Computed values

PET-OMAD-S (machine-learned potential) predicts that As_Ge (site 2 of 3) in GeSi3 (space group R3, No. 146) (1 out of 6) has a substitutional energy of 0.4 eV.
DFT-PBEsol gives Cu substituting for Mg in a sheet of MgI2 (1 in 12) a work function of 5.8 eV.
PBE+rVV10L predicts that Co_Li in Ag2NaLiO2 (space group C2/c, No. 15) (1 out of 4) (remark: doubtful: the moment doesn't fit the electron count, so bands are partly filled on this k-mesh) has a cell spin magnetic moment of 2.963 μ_B and a maximum spin magnetic moment on a single atom of 2.355 μ_B.
DFT (LDA) gives a (101) slab of Ru5NbTi4 (space group P4/m, No. 83) (thickness t = 8.4 Å) an electronic DOS in a window of about ±0.2 eV centered on the Fermi energy of 0.778 states/eV per atom.
HSEsol gives PdPtCo2O4 (space group P2/m) a calculated band gap Eg of 0.0 eV.
DFT-PBEsol gives the (111) surface of W (space group Im-3m) (22.8 Å film) an electronic DOS in a window of about ±0.2 eV centered on the Fermi energy of 0.444 states/eV per atom.
DFT-PBE gives a (010) slab of FeCo (space group Cmme, No. 67) (thickness t = 7.9 Å) a total magnetic moment per atom of 2.2 μB per atom.
PBE+D3(BJ) predicts that P_S (site 5 of 6) in SnNbHfS6 (space group P3m1, No. 156) (1 out of 24) has a lattice parameter along the a axis of 3.543 Å, a lattice constant c of 17.18 Å, a mean dopant–neighbour distance over the 3 closest atoms of 2.483 Å and a volumetric strain based on volume per atom of -0.328 %.
optB88-vdW predicts that W2MoCrN4 (space group Cm) has an electronic DOS in a window of about ±0.4 eV centered on the Fermi energy of 0.560 states/eV per atom, a spin polarization near the Fermi level of 17.42 % and a maximum spin magnetic moment on a single atom of 1.419 μ_B.
DFT (LDA) gives a (11-20) slab of AlSc3N4 (space group R-3m, No. 166) (thickness t = 7.8 Å) an ionization potential of 3.4 eV.
DFT-PBE predicts that Zn3SSeTe (space group P3m1) has a lowest ω_opt(Γ) (< 0 if imaginary) of 42.54 cm-1.
DFT-PBE predicts that a (11-20) slab of ZnMgO2 (space group P3m1, No. 156) (thickness t = 9.8 Å) has an ionization potential of 5.7 eV.
DFT-PBE gives Be4Ca2AsP3 (space group Cm, No. 8) a speed of sound (longitudinal, polycrystalline) of 7.318 km/s, a S-wave velocity of the polycrystalline material of 4.426 km/s and a Debye temperature from elastic constants of 572.7 K.
DFT-r2SCAN predicts that a (010) slab of VTaO5 (space group P21/m, No. 11) (thickness t = 9.3 Å) has a surface energy per unit area of 0.8 J/m².
DFT-PBEsol predicts that neutral V_Si (next to 4 Hf and 2 Ta) in TaHfSi2 (space group P4/mmm, No. 123) (32-atom supercell, elemental reference states) has a defect formation energy of 1.8 eV.
BLYP predicts that the (11-20) surface of rhombohedral Al4C3 (space group R-3m) (5.0 Å film) has an ionization potential of 4.2 eV.
DFT (LDA) predicts that a (11-20) slab of WNbCN (space group P3m1, No. 156) (thickness t = 7.3 Å) has a work function of 4.2 eV.
DFT-r2SCAN predicts that neutral Ni_i in NiCo3Si8 (space group I4/mmm, No. 139) (24-atom supercell) has an electronic DOS in a window of about ±0.4 eV centered on the Fermi energy of 0.204 states/eV per atom.
revPBE predicts that neutral V_Ru (site 3 of 4) in Ru9Nb2Ta (space group P4/mmm, No. 123) (24-atom supercell) has an electronic DOS in a window of about ±0.4 eV centered on the Fermi energy of 1.159 states/eV per atom.
DFT-r2SCAN gives a (110) slab of GaP (thickness t = 17.5 Å) an ionization potential of 5.5 eV. In experiments on it, the ionisation energy is 6.01 eV ((110) face).
DFT-PBE gives TiZrNb2O8 (space group I-42m, No. 121) (remark: doubtful) an electronic DOS in a window of about ±0.4 eV centered on the Fermi energy of 0.563 states/eV per atom.
DFT-PBEsol gives a (10-10)-oriented film of ZrN (~11 Å thick, outermost N replaced by P) a work function of 4.9 eV.
DFT (LDA) predicts that a (110) slab of SrSi2 (space group I41/amd, No. 141) (thickness t = 6.1 Å) has a work function of 3.6 eV.
PBE+D3(BJ) gives a neutral Sn-on-S antisite (site 1 of 2) in SnPtS2Se2 (space group P3m1) (24-atom cell) (remark: doubtful: the moment doesn't fit the electron count, so bands are partly filled on this k-mesh) a cell spin magnetic moment of 0.543 μ_B and a maximum spin magnetic moment on a single atom of 0.039 μ_B.